K4Cu4OCl10 (C2/c): theory against experiment

Volume. Calculations give 24.92 Å³/atom with r2SCAN+U and 24.88 Å³/atom with r2SCAN. In the lab it is 24.91 Å³/atom (diffraction) and 25.00 Å³/atom (diffraction).

Density. Calculations give 2.74 g/cm³ with r2SCAN+U and 2.74 g/cm³ with r2SCAN. Experiment gives 2.72 g/cm³ (ponomarevite, calculated from X-ray cell) and 2.78 g/cm³ (ponomarevite, measured specific gravity).